Simulation summary

When cubic NbRhSi in No. 216 is calculated with rSCAN, the volume per atom is 16.9 Å³/atom. Experimentally, NbRhSi (Pnma) has a volume of 14.48 Å³/atom (diffraction). We ran MACE-MPA-0 (machine-learned potential) on tetragonal Zr$_{2}$PdSb$_{3}$ in No. 115 and found that its lowest ω$_{opt}$(Γ) (< 0 if imaginary) is 33.53 cm⁻¹. When tetragonal HfMoNiSi$_{2}$ in No. 119 is calculated with HSE06, the theoretical E$_{gap}$ is 0.00 eV. We ran BEEF-vdW on BaCF in C2/m (+2.4% biaxial strain in the (001) plane, other dimensions held) and found that its strain-induced change in total energy is 6.574 meV atom⁻¹ and its mean in-plane stress (negative in compression) is 2.042 GPa.